DFT results

D8m pentavanadium trisilicide
functional: RPBE
a: 9.454 Å
c lattice constant: 4.762 Å
measured: a = 9.43 Å (W5Si3 type)

uvarovite (Ca3Cr2Si3O12)
functional: PBE+U
a: 12.127 Å
measured: a = 11.999 Å (garnet, 299 K, X-ray diffraction)

Ga4SnSe7 in Pc
functional: r2SCAN
E_form: -0.68 eV/atom

hexagonal EuAuSb in P6_3/mmc, #194
functional: revPBE+D3
volume per atom: 24.8 Å³/atom
measured: volume = 26.70 Å³/atom (diffraction)

ZnWO4 in P2/c, on the r2SCAN structure
functional: DD-RSH-CAM with spin-orbit coupling
theoretical smallest direct gap: 5.50 eV

antifluorite potassium oxide
functional: optB86b-vdW
E_form: -1.20 eV/atom
measured: formation enthalpy = -361.5 kJ/mol (298 K)

9R-BaRuO3 in R-3m
functional: B3LYP
volume per atom: 14.5 Å³/atom
measured: volume = 13.78 Å³/atom (diffraction)

sinoite (disilicon dinitride oxide)
functional: LDA
theoretical band gap: 4.99 eV

hexagonal Zr5Ge3 in P6_3/mcm, #193
functional: OFR2
E_form: -0.86 eV/atom

orthorhombic Cd4P2I3 in Pbca, #61
functional: BLYP
a: 13.140 Å
lattice parameter b: 13.584 Å
c lattice constant: 13.279 Å
measured: a = 12.654, b = 12.89, c = 12.725 Å (diffraction, on the paper's own axes)

phenacite-type germanium nitride
functional: optB86b-vdW
volume per atom: 12.5 Å³/atom

CsCl-type CsAu in Pm-3m, on the r2SCAN structure
functional: G₀W₀@PBE
theoretical smallest direct gap: 2.98 eV